{"compound": "ordered In0.25Ga0.75Se0.75S0.25", "space_group": "P3m1", "method": "PET-OMAD-S+D3(BJ) (machine-learned potential)", "formation enthalpy [eV/atom]": -0.52}
{"compound": "ordered In0.75Ga0.25Te0.5Se0.5", "system": "freestanding sheet, +1% in-plane uniaxial strain perpendicular to the shortest lattice vector", "method": "PBE+D3", "remark": "doubtful", "valence band maximum below the vacuum level [eV]": 5.57}
{"compound": "PdCuSn8", "space_group": "C222", "method": "MACE-MPA-0 (machine-learned potential)", "incompressibility [GPa]": 51}
{"compound": "Sr2RuPbO6", "space_group": "P4/mmm", "method": "MACE-MPA-0 (machine-learned potential)", "volume [Å³ per atom]": 14.3}
{"compound": "PrB6", "space_group": "Pm-3m", "method": "GGA-PBEsol", "density of states within about 0.2 eV of the Fermi energy [states/eV per atom]": 1.311, "spin polarization near the Fermi level [%]": 90.82, "max. atomic spin moment ms [μB]": 2.019, "expt.": "ordered moment = 1.77 μB (CaB6 type, for Pr, antiferromagnetic state)"}
{"compound": "Ti2ZrCN2", "space_group": "I4/mmm", "method": "GGA-PBEsol", "volume [Å³ per atom]": 10.5}
{"compound": "BaAg2As2", "space_group": "I4/mmm", "system": "at p = 20 GPa", "method": "GGA-PBEsol", "theoretical Eg [eV]": 0.00}
{"compound": "ordered Ta0.5Nb0.5As0.5P0.5", "space_group": "Pmm2", "system": "(001) in-plane biaxial strain of -0.75%", "method": "GGA-PBE", "E_strained − E_unstrained [meV/atom]": 2.246, "mean biaxial stress (tension positive) [GPa]": -2.658}
{"compound": "Cd2Bi2Se5", "space_group": "P-3m1", "method": "rev-vdW-DF2", "arithmetic mean of the Voigt and Reuss shear moduli [GPa]": 23.11, "Young's modulus (Voigt–Reuss–Hill average) [GPa]": 58.79, "single-crystal elastic constant C11 [GPa]": 86.22, "single-crystal elastic constant C12 [GPa]": 32.10, "single-crystal elastic constant C13 [GPa]": 27.78}
{"compound": "ordered NiAs0.5Sb0.5", "space_group": "P-6m2", "system": "-1.5% [11-20] uniaxial strain", "method": "GGA-PBEsol", "lattice parameter c [Å]": 5.044, "ρ_calc [g/cm^3]": 8.508, "mean nearest-neighbor separation [Å]": 2.453, "shortest bond length from As to its first coordination sphere [Å]": 2.471, "distance from arsenic to the furthest atom in its first coordination sphere [Å]": 2.482, "strain averaged over the two transverse directions [%]": 0.547}
{"compound": "rock salt indium nitride", "space_group": "Fm-3m", "system": "at p = 3 GPa", "method": "GGA-PBEsol", "volume [Å³ per atom]": 12.3, "expt.": "InN (P63mc) at ambient pressure: volume = 15.39 Å³/atom (diffraction)"}
{"compound": "ordered Mg0.5Zn0.5S0.5Se0.5", "space_group": "Pmm2", "system": "+1% [001] uniaxial strain", "method": "r2SCANh", "theoretical lowest direct bandgap [eV]": 3.123}
{"compound": "MgIn2SiO6", "space_group": "P-6m2", "method": "MACE-MPA-0 (machine-learned potential)", "formation enthalpy [eV/atom]": -2.06}
{"compound": "zinc blende hafnium carbide", "system": "-1.2% [111] uniaxial strain", "method": "AM05", "theoretical lowest direct bandgap [eV]": 0.192}
{"compound": "Rh5PtB6", "space_group": "R32", "system": "-0.5% biaxial strain in the (0001) plane", "method": "GGA-PBEsol", "volume [Å³ per atom]": 10.1}
{"compound": "hexagonal GST-147", "method": "rev-vdW-DF2", "volume [Å³ per atom]": 31.6}
{"compound": "PdNiTe4", "space_group": "P2/m", "method": "vdW-DF-C09", "incompressibility [GPa]": 70}
{"compound": "willemite-II silicon nitride", "method": "GGA-PBEsol", "theoretical Eg [eV]": 3.92, "expt.": "Si3N4 (amorphous): band gap = 5.0 eV (approximate value)"}
{"compound": "α-titanium", "system": "(0001) in-plane biaxial strain of +1.6%", "method": "GGA-PBEsol", "softest optical mode frequency at q = 0 (negative if unstable) [1/cm]": 132.1}
{"compound": "copper(I) iodide", "space_group": "P4/nmm", "system": "-1% [110] uniaxial strain", "method": "r2SCAN+rVV10", "remark": "without LO-TO splitting", "highest phonon wavenumber at q = 0 (without LO–TO splitting) [1/cm]": 149, "expt.": "unstrained CuI (F-43m): highest zone-centre phonon = 126 cm⁻¹ (300 K, inelastic neutron scattering)"}
{"compound": "La4AgHgCu2Sb8", "space_group": "I-42m", "method": "GGA-PBE", "remark": "doubtful", "density of states within about 0.4 eV of the Fermi energy [states/eV per atom]": 0.214}
{"compound": "Ba2FeWO6", "space_group": "Fm-3m", "method": "MACE-MPA-0 (machine-learned potential)", "arithmetic mean of the Voigt and Reuss shear moduli [GPa]": 18.95, "Young's modulus (Voigt–Reuss–Hill average) [GPa]": 53.87, "single-crystal elastic constant C11 [GPa]": 115.6, "single-crystal elastic constant C12 [GPa]": 112.5, "single-crystal elastic constant C44 [GPa]": 55.95, "Poisson's ratio from the Hill-averaged bulk and shear moduli": 0.421}
{"compound": "titanium orthosilicate", "space_group": "C2", "method": "GGA-PBEsol", "remark": "without LO-TO splitting", "highest phonon wavenumber at q = 0 (without LO–TO splitting) [1/cm]": 1143}
{"compound": "ditungsten carbide", "space_group": "Pbcn", "system": "+1.6% strain along the [001] axis, no transverse cell relaxation", "method": "PET-OMat-S (machine-learned potential)", "remark": "without LO-TO splitting", "highest phonon wavenumber at q = 0 (without LO–TO splitting) [1/cm]": 692}
{"compound": "HfTiN2", "space_group": "C2/m", "system": "C2/m order", "method": "r2SCAN meta-GGA", "formation enthalpy [eV/atom]": -1.97}
{"compound": "ordered PtS0.75Se0.75Te0.5", "space_group": "Pm", "system": "+4.5% strain along the [100] axis, no transverse cell relaxation", "method": "PBE+D3(BJ)", "theoretical Eg [eV]": 0.00}
{"compound": "FeAl3B6O15", "space_group": "R3", "method": "PBE+U", "formation enthalpy [eV/atom]": -2.90}
{"compound": "SnWO5", "space_group": "I4mm", "method": "GGA-PBE", "electron effective mass [m0]": 1.01}
{"compound": "Pb3CdS4", "space_group": "Pmmm", "system": "(001) in-plane biaxial strain of +1%", "method": "r2SCAN meta-GGA", "E_strained − E_unstrained [meV/atom]": 1.564, "mean biaxial stress (tension positive) [GPa]": 1.070}
{"compound": "magnesium niobate", "space_group": "P2/c", "method": "GGA-PBE", "remark": "doubtful: it includes the strain energy of another functional's geometry", "formation enthalpy [eV/atom]": -2.63, "expt.": "MgNb2O6 (Pbcn): formation enthalpy = -2576 kJ/mol (powder, DSC heat of reaction of MgO with Nb2O5)"}
{"compound": "Ga2AlAs2Sb", "space_group": "Cm", "method": "GGA-PBE", "formation enthalpy [eV/atom]": -0.29}
{"compound": "Zn4HfSiO8", "space_group": "I-4", "method": "LAK", "remark": "doubtful: it includes the strain energy of another functional's geometry", "formation enthalpy [eV/atom]": -2.43}